Q: What does PBE give for ordered Mg0.5Zn0.5SiO3 (C2/c)?
A: The conduction-band effective mass is 0.47 m_e.

Task: estimate the rSCAN result for ordered W0.25Mo0.75S2 (Pmm2) ((010) in-plane biaxial strain of +1%).
Answer: conduction-band effective mass 0.63 m_e

Q: What does PBE give for Bi3SbPO4Cl (Cm)?
A: The calculated minimum direct band gap is 1.032 eV.

Task: estimate the PBE+D4 result for AlIn5P5As (P3m1).
Answer: hole effective mass (harmonic mean over directions) 0.160 m_e

Q: What does HSEsol give for TaBiCs4Br12 (P-3m1)?
A: The calculated band-gap energy is 1.82 eV.

Task: estimate the r²SCAN result for a freestanding sheet of gallium monosulfide (GaS).
Answer: ionization energy 6.45 eV

Task: estimate the rigid-ion Morse (force field) result for ZrGeO4 (P-4m2).
Answer: cell volume per atom 10.9 Å^3/atom
As measured, ZrGeO4 (I41/a) has a volume of 10.41 Å³/atom (diffraction).

Task: estimate the Stillinger-Weber (force field) result for HgZnSe2 (P3m1).
Answer: K_0 59 GPa

Q: What does PBEsol give for vanadium monocarbide (VC) (P-6m2) (+2% biaxial (0001) strain at constant perpendicular cell length)?
A: The lowest zone-center optical phonon frequency (negative if imaginary) is 487.3 1/cm.

Q: What does PBEsol give for NbAlLu4O10 (Cc) (remark: doubtful: it includes the strain energy of another functional's geometry)?
A: The ΔE_f is -3.35 eV/atom.

Task: estimate the r2SCAN+rVV10 result for ReWS3Se (Cm) (remark: doubtful: it includes the strain energy of another functional's geometry).
Answer: ΔE_f -0.59 eV/atom

Task: estimate the MACE-MPA-0+D3(BJ) (machine-learned potential) result for ordered Mg0.25Cd0.5Zn0.25Se (Cm).
Answer: polycrystalline shear modulus in the Voigt-Reuss-Hill approximation 15.03 GPa and E_Hill 40.90 GPa

Q: What does PBEsol give for Ga3AlO6 (Cm) (-0.5% biaxial strain in the (010) plane)?
A: The unit-cell edge length a is 12.09 Å, the cell parameter along the b axis is 3.015 Å, the length of lattice vector c is 5.746 Å, the ρ_calc is 5.429 g/cc, the mean distance to the closest neighbouring atom is 1.852 Å and the shortest O nearest-neighbour distance is 1.828 Å.

Q: What does PBE+U give for Cr3ZrSr4O12 (Cmmm)?
A: The unit-cell edge length a is 7.840 Å, the cell parameter along the b axis is 15.64 Å and the length of lattice vector c is 4.062 Å.

Task: estimate the PBE result for TaHfSe4 (P2/m) ((100) in-plane biaxial strain of +2.4%).
Answer: density of states N(E) averaged over approximately E_F ± 0.2 eV 0.382 states/eV per atom

Q: What does HSE06 give for ordered CuIn0.5Al0.5O2 (P-31m)?
A: The calculated band-gap energy is 2.29 eV.

Task: estimate the CHGNet 0.3.0 (machine-learned potential) result for B2 HfCo (Pm-3m) (remark: not the ground state).
Answer: K_0 140 GPa

Task: estimate the LDA result for ZnEuSiSe4 (Ama2).
Answer: largest atomic spin magnetic moment 6.626 Bohr magnetons

Q: What does PET-OMat-S (machine-learned potential) give for ordered InSb0.25P0.75 (P-43m) (+2.4% biaxial (001) strain at constant perpendicular cell length)?
A: The ΔE vs. the undeformed cell is 11.17 meV/atom and the mean in-plane stress (negative in compression) is 2.424 GPa.

Q: What does GFN1-xTB (tight binding) give for ordered Sn0.5Ge0.5 (I-4m2) (under uniaxial strain of +3.6% in the [110] direction)?
A: The ΔE vs. the undeformed cell is 8.059 meV/atom and the longitudinal stress in uniaxial tension (+) or compression (−) is 3.562 GPa.

Q: What does WC give for Li6SiMoO8 (Pm) ((001) in-plane biaxial strain of +3%)?
A: The calculated minimum direct band gap is 2.656 eV.

Task: estimate the PBEsol result for WTa (Cmme) ((100) in-plane biaxial strain of +0.5%).
Answer: density of states N(E) averaged over approximately E_F ± 0.2 eV 0.708 states/eV per atom, average Fermi velocity 5.878 10⁵ m/s, ΔE vs. the undeformed cell 0.889 meV/atom and mean in-plane stress (negative in compression) 1.868 GPa

Q: What does PBEsol give for CrCdSi (C2)?
A: The ρ_calc is 6.480 g/cc, the mean distance to the closest neighbouring atom is 2.474 Å, the unit-cell edge length a is 4.733 Å, the cell parameter along the b axis is 10.13 Å, the length of lattice vector c is 6.299 Å and the β (conventional cell) is 101.5 °.

Task: estimate the PBE result for 4H-carborundum (external pressure of 10 GPa).
Answer: unit-cell edge length a 3.050 Å, length of lattice vector c 9.982 Å, ρ_calc 3.312 g/cc, mean distance to the closest neighbouring atom 1.867 Å, shortest C nearest-neighbour distance 1.866 Å and longest center-to-vertex distance in the C coordination polyhedron 1.877 Å
When SiC (4H, P63mc) at ambient pressure is measured, a = 3.08 Å (may contain about 1 at% Al, X-ray diffraction) and the density is 3.21 g/cm³.

Task: estimate the PBE result for VWO4 (P21/c) (AFM stacking of FM (001) layers).
Answer: cell volume per atom 10.9 Å^3/atom

Task: estimate the PBE result for GaCuSiO4 (Cc).
Answer: conduction-band effective mass 1.42 m_e

Task: estimate the MACE-MPA-0 (machine-learned potential) result for BAl2AsSb2 (Cm).
Answer: polycrystalline shear modulus in the Voigt-Reuss-Hill approximation 27.83 GPa, E_Hill 73.54 GPa, ν_VRH 0.321, Vickers hardness predicted by an empirical model 4.202 GPa, isotropic aggregate V_P 4.837 km/s and aggregate shear-wave velocity V_S 2.482 km/s

Q: What does PBE+D3(BJ) give for Hf3S4Se2 (Cm) ((010) in-plane biaxial strain of +0.5%) (remark: doubtful)?
A: The conduction-band effective mass is 0.52 m_e.

Q: What does PBE give for ordered In0.5Ga0.5Sb (R-3m)?
A: The ρ_calc is 6.664 g/cc, the mean distance to the closest neighbouring atom is 2.945 Å, the unit-cell edge length a is 4.189 Å, the length of lattice vector c is 21.05 Å and the ⟨d⟩ from the Sb site to its 6 NNs is 2.991 Å.

Q: What does PBEsol give for SnAgAu (R3m)?
A: The cell volume per atom is 19.7 Å^3/atom.

Q: What does PBE give for Cu3Ni (R-3m)?
A: The cell volume per atom is 11.6 Å^3/atom.

Task: estimate the PBE result for layered perovskite caesium antimony bromide (under uniaxial strain of -1% in the [1-100] direction).
Answer: unit-cell edge length a 8.094 Å, length of lattice vector c 9.980 Å, ρ_calc 3.967 g/cc, mean distance to the closest neighbouring atom 3.043 Å, shortest Cs nearest-neighbour distance 4.039 Å and longest center-to-vertex distance in the Cs coordination polyhedron 4.131 Å
As measured, unstrained Cs3Sb2Br9 (layered vacancy-ordered perovskite, P-3m1) has a = 7.902, c = 9.712 Å (300 K, powder XRD).